formula; space group; functional; calculated bandgap energy [eV]; expt.
rhombohedral YNiAl₄Ge₂; R3̄m; PBE; 0.0; -
orthorhombic NaBiSI₂; Cmcm; HSE06; 1.6; -
vaesite (nickel disulfide); -; PBE; 0.0; band gap = 0.3 eV (pyrite)
tetragonal diiron arsenide; P4/nmm; r2SCAN+rVV10; 0.0; band gap = 0 eV (metallic, no gap)